First-principles data

Rb2PdC2 [P-3m1], in the K2PdC2 lattice
functional: DFT-r2SCAN
calculated band gap: 1.85 eV
experiment: Rb2PdC2 (P-3m1): optical gap = 2.77 eV (at the absorption edge's inflection point, at an unstated temperature, by diffuse reflectance, on a powder)